Calculated properties

PET-MAD-S 1.6 (machine-learned potential) predicts that AlBPSb (P3m1, no. 156) (12 GPa) has a volume of 17.5 Å³/atom.
SevenNet-l3i5 (machine-learned potential) gives α-Sn (-1.2% biaxial strain parallel to (111)) a volume of 36.5 Å³/atom. In experiments on unstrained Sn (Fd-3m), the volume is 34.19 Å³/atom (diffraction).
PET-OMat-S (machine-learned potential) predicts that YRbS2 (R-3m, no. 166) has a volume of 27.7 Å³/atom. Experiment gives it a volume of 26.95 Å³/atom (302 K, diffraction).
PBEsol predicts that gamma-AlTi (10 GPa) has a volume of 14.7 Å³/atom.
PET-OMat-S (machine-learned potential) gives T2-Al2MgC2 (P-3m1, no. 164) (+2% [11-20] uniaxial strain) a volume of 11.7 Å³/atom. Experiment gives unstrained Al2MgC2 (P-3m1) a volume of 11.49 Å³/atom (298 K, diffraction).
MACE-MPA-0 (machine-learned potential) predicts that α-Ti has a volume of 17.3 Å³/atom. Experimentally, it has a volume of 17.64 Å³/atom (diffraction).
EAM (force field) predicts that W (Im-3m) has a volume of 15.8 Å³/atom. In experiments on it, the volume is 15.85 Å³/atom (298 K, diffraction).
LDA gives hexagonal WC (P-6m2, no. 187) (2.5 GPa) a volume of 10.1 Å³/atom. Experimentally, WC (P-6m2) at ambient pressure has a volume of 10.38 Å³/atom (300 K, diffraction).
PBE predicts that Nb2TiN3 (P-6m2, no. 187) has a volume of 10.6 Å³/atom.
PBE predicts that CoNiSi2 (P4/mmm, no. 123) has a volume of 11.0 Å³/atom.
r2SCAN+rVV10 gives graphite (C) (P63/mmc, no. 194) (+1.5% biaxial strain parallel to (0001)) a volume of 9.0 Å³/atom. When unstrained C (P63/mmc) is measured, the volume is 8.82 Å³/atom (diffraction).
PET-MAD-S 1.6 (machine-learned potential) gives ordered AlP0.5As0.5 (P-4m2, no. 115) (+3% biaxial strain parallel to (001)) a volume of 22.4 Å³/atom.